V₀.₇₅Mn₀.₂₅O₂ in #62, random solid solution | DFT-HSE06 | calculated band gap E_g 1.92 eV
V₀.₂₅Mn₀.₇₅O₂ in #136, random solid solution | DFT-HSE06 | calculated band gap E_g 1.26 eV
AuSbS₂ in #2 | r2SCAN+rVV10 | calculated band gap E_g 1.28 eV
ScNb₀.₁Ta₀.₉O₄ in #13, random solid solution | DFT-HSE06 | calculated band gap E_g 5.53 eV
Y0.25Gd1.75O3 in Ia-3, random alloy | DFT-HSE06 | calculated band gap E_g 5.21 eV
TiSnP₂O₈ in #11 | r2SCAN+rVV10 | calculated band gap E_g 2.17 eV
(Ga₀.₁₀₄Al₀.₈₉₆)₂O₃ in #167, random solid solution | DFT-HSE06 | calculated band gap E_g 7.46 eV
Ca3CuIrO6 in C2/c | DFT-r2SCAN | calculated band gap E_g 0.32 eV
In₂Ag₂Te₃Se in #5 | r2SCAN+rVV10 | calculated band gap E_g 0.49 eV
zircon-type terbium chromate(V) | DFT-r2SCAN (remark: 4f levels left out) | calculated band gap E_g 0.00 eV
(Lu₀.₂₅Dy₀.₇₅)₂O₃ in #206, random solid solution | DFT-HSE06 (remark: 4f levels left out) | calculated band gap E_g 5.43 eV
Fe₂La₂O₇ in #227 | DFT-r2SCAN | calculated band gap E_g 0.00 eV
PdSr₃Ba in #36 | r2SCAN+rVV10 | calculated band gap E_g 0.00 eV
TaSeS in #156 | r2SCAN+rVV10 | calculated band gap E_g 0.00 eV [observed: TaSeS (phase not stated): band gap 0 eV (a metal, no gap)]
Sr₂V₀.₈₇₅Ti₀.₁₂₅O₄ in #139, random solid solution | DFT-HSE06 | calculated band gap E_g 2.45 eV
PZT 50/50 in #99 | DFT-r2SCAN | calculated band gap E_g 2.80 eV
RuSiGe (Ge fraction 0.5) in #198, random solid solution | DFT-HSE06 | calculated band gap E_g 0.65 eV [observed: undoped RuSi0.5Ge0.5 (alloy, P213): band gap 0.2 eV (electrical transport)]
Sb₂S₂.₆₈₈Se₀.₃₁₂ in #62, random solid solution | DFT-HSE06 | calculated band gap E_g 1.77 eV
ZrTeSeS in #11 | r2SCAN+rVV10 | calculated band gap E_g 0.00 eV
strontium nickel molybdate in #87 | r2SCAN+U | calculated band gap E_g 2.58 eV [observed: Sr2NiMoO6 (I4/m): band gap 2.1 eV (nanostructure, optical absorption)]
Sc₃AsSe₂ in #71 | DFT-r2SCAN | calculated band gap E_g 0.00 eV
sulvanite copper niobium selenide | DFT-r2SCAN | calculated band gap E_g 1.54 eV [observed: band gap 2.14 eV (powder, optical absorption)]
SrBaTi₆O₁₃ in #12, random solid solution | DFT-HSE06 | calculated band gap E_g 1.38 eV
Ca2Zn2Bi3 in C2/m | r2SCAN+rVV10 | calculated band gap E_g 0.00 eV
Li0.75Ag0.25TaO3 in R3c, random alloy | DFT-HSE06 | calculated band gap E_g 4.00 eV
Lu0.375Y0.625VO3 in Pnma, random alloy | DFT-HSE06 | calculated band gap E_g 2.43 eV
Y₀.₄₉₂Ho₀.₅₀₈N in #225, random solid solution | DFT-HSE06 (remark: 4f levels left out) | calculated band gap E_g 1.00 eV
Hf₀.₇₄₁Ti₀.₂₅₉Se₂ in #164, random solid solution | DFT-HSE06 | calculated band gap E_g 0.82 eV
Cd₀.₁₂₅Zn₀.₈₇₅GeAs₂ in #122, random solid solution | DFT-HSE06 | calculated band gap E_g 1.01 eV
CaV₀.₁₂₅Ti₀.₈₇₅O₃ in #62, random solid solution | DFT-HSE06 | calculated band gap E_g 2.43 eV
Ge₀.₆₂₅V₀.₃₇₅S in #62, random solid solution | DFT-HSE06 | calculated band gap E_g 1.07 eV
6H-perovskite Ru₂LaBa₃O₉ | DFT-r2SCAN | calculated band gap E_g 0.64 eV